compound & symmetry & system & functional & result & lab value \\
\hline
TaK$_{2}$SbO$_{6}$ & P4/mmm, No. 123 & oxygen-site nitrogen (next to 1 Sb and 1 Ta), 8.33% N substitution & DFT (r2SCAN) & lattice constant a 3.996 Å; c-axis lattice parameter 7.994 Å; average of the 2 shortest interatomic distances from the doping site 2.014 Å; volume change per atom 1.286 % & - \\
PtIrSi$_{2}$ & P2$_{1}$/m, No. 11 & silicon-site indium (6-fold site), substitution level 1/16 & DFT (PBEsol) & lattice constant a 5.460 Å; lattice parameter b 3.534 Å; c-axis lattice parameter 6.115 Å; average of the 6 shortest interatomic distances from the doping site 2.651 Å; volume change per atom 1.760 % & - \\
yttrium niobate & P2$_{1}$, No. 4 & - & DFT (PBE) & lattice constant a 5.249 Å; lattice parameter b 5.223 Å; c-axis lattice parameter 5.430 Å; ρ$_{calc}$ 5.542 g/cm3; ⟨d$_{NN}$⟩ 2.017 Å; β (conventional cell) 98.36 ° & YNbO4 (C2/c): density 5.52 g/cm³ \\
delafossite PdCoO2 & R-3m & - & DFT (PBE) & lattice constant a 2.862 Å; c-axis lattice parameter 17.90 Å; ρ$_{calc}$ 7.746 g/cm3; ⟨d$_{NN}$⟩ 1.939 Å; closest atom–atom distance 1.911 Å & a = 2.83, c = 17.73 Å (3R delafossite, 300 K) \\
VNbN$_{2}$ & P3m1, No. 156 & - & DFT (PBEsol) & lattice constant a 3.070 Å; c-axis lattice parameter 5.687 Å; ρ$_{calc}$ 6.147 g/cm3; ⟨d$_{NN}$⟩ 1.893 Å; closest atom–atom distance 1.825 Å & - \\
Al$_{2}$Ga$_{4}$P$_{5}$As & Cm, No. 8 & gallium-site tin (site 1 of 4), 25% Sn substitution & DFT (PBEsol) & lattice constant a 14.52 Å; lattice parameter b 3.920 Å; c-axis lattice parameter 9.445 Å; average of the 4 shortest interatomic distances from the doping site 2.571 Å; volume change per atom 5.088 % & - \\
chalcopyrite CuAlS2 & I-42d & - & DFT (PBE) & lattice constant a 5.350 Å; c-axis lattice parameter 10.57 Å & a = 5.323, c = 10.44 Å (chalcopyrite, 298 K) \\
Al$_{2}$SrSi$_{2}$ & P$\bar{3}$m1, No. 164 & aluminum-site cadmium, substitution level 1/12 & DFT (PBE) & lattice constant a 4.221 Å; c-axis lattice parameter 7.474 Å; average of the 4 shortest interatomic distances from the doping site 2.677 Å; volume change per atom 1.189 % & - \\
WCTe & Cmc2$_{1}$, No. 36 & - & PBE+D3(BJ) & lattice constant a 2.962 Å; c-axis lattice parameter 4.823 Å; ρ$_{calc}$ 10.88 g/cm3; ⟨d$_{NN}$⟩ 2.221 Å; mean interlayer spacing ⟨d⟩ 6.913 Å & - \\
Co2HfSi2 & I4/mmm & - & DFT (PBEsol) & lattice constant a 3.698 Å; c-axis lattice parameter 9.554 Å; ρ$_{calc}$ 8.959 g/cm3; ⟨d$_{NN}$⟩ 2.349 Å; closest atom–atom distance 2.222 Å & - \\
NaCl-type indium monotelluride & - & - & DFT (PBEsol) & lattice constant a 6.149 Å & a = 6.177 Å (298 K) \\
IrTaSi & Pnma, No. 62 & iridium-site nickel, substitution level 1/8 & DFT (PBEsol) & lattice constant a 6.346 Å; lattice parameter b 3.756 Å; c-axis lattice parameter 7.242 Å; average of the 4 shortest interatomic distances from the doping site 2.354 Å; volume change per atom -1.079 % & - \\
Sc7AlN8 & Cmmm & - & DFT-LDA & lattice constant a 6.208 Å; lattice parameter b 17.59 Å; c-axis lattice parameter 3.109 Å & - \\
Ir$_{2}$BaP$_{2}$ & I4/mmm, No. 139 & phosphorus-site sulfur, substitution level 1/10 & DFT (PBEsol) & lattice constant a 3.941 Å; c-axis lattice parameter 12.54 Å; average of the 4 shortest interatomic distances from the doping site 2.470 Å; volume change per atom -0.170 % & - \\
AlGaNP & P3m1, No. 156 & aluminum-site germanium (3-fold site), substitution level 1/8 & DFT (PBEsol) & lattice constant a 3.523 Å; c-axis lattice parameter 11.46 Å; average of the 3 shortest interatomic distances from the doping site 2.192 Å; volume change per atom 1.341 % & - \\
zirconium nitride & I4/mmm, No. 139 & nitrogen-site carbon, -0.75% equibiaxial strain parallel to (001), C doping level 12.5% & DFT (PBE) & lattice constant a 3.224 Å; c-axis lattice parameter 4.631 Å; average of the 6 shortest interatomic distances from the doping site 2.274 Å; volume change per atom 0.496 % & - \\
PbMg & P4/mmm, No. 123 & - & DFT (PBE) & lattice constant a 3.695 Å; c-axis lattice parameter 3.872 Å; ρ$_{calc}$ 7.272 g/cm3; ⟨d$_{NN}$⟩ 3.252 Å; closest atom–atom distance 3.252 Å & - \\
ordered AlP$_{0.75}$Sb$_{0.25}$ & R3m, No. 160 & aluminum-site zinc (site 4 of 4), substitution level 1/16 & DFT (PBEsol) & lattice constant a 3.947 Å; c-axis lattice parameter 39.56 Å; average of the 4 shortest interatomic distances from the doping site 2.372 Å; volume change per atom -0.665 % & - \\
SnNaSb & P6$_{3}$mc, No. 186 & antimony-site tellurium, substitution level 1/8 & DFT (r2SCAN) & lattice constant a 4.343 Å; c-axis lattice parameter 11.77 Å; average of the 7 shortest interatomic distances from the doping site 3.231 Å; volume change per atom 0.680 % & - \\
HfCo & - & slab cut parallel to the (110) plane, roughly 9 angstroms thick & DFT (PBEsol) & lattice constant a 3.111 Å; lattice parameter b 4.399 Å; ⟨d$_{NN}$⟩ 2.562 Å; out-of-plane distance between the outermost atoms 6.625 Å & - \\
CsBiF6 & R-3 & - & DFT (PBE) & lattice constant a 8.248 Å; c-axis lattice parameter 8.469 Å; ρ$_{calc}$ 4.552 g/cm3; ⟨d$_{NN}$⟩ 2.184 Å; closest atom–atom distance 2.041 Å & a = 7.93, c = 8.274 Å (diffraction) \\
anatase titanium dioxide & - & titanium-site niobium, substitution level 1/10 & DFT (PBEsol) & lattice constant a 3.801 Å; c-axis lattice parameter 9.544 Å; average of the 6 shortest interatomic distances from the doping site 1.973 Å; volume change per atom 1.260 % & - \\
AlGa$_{2}$P$_{3}$ & P$\bar{1}$, No. 2 & - & DFT (PBE) & lattice constant a 3.887 Å; lattice parameter b 6.856 Å; c-axis lattice parameter 10.27 Å & - \\
Pb2ZrTiO4S2 & I4mm & - & DFT-LDA & lattice constant a 5.464 Å; c-axis lattice parameter 11.24 Å & - \\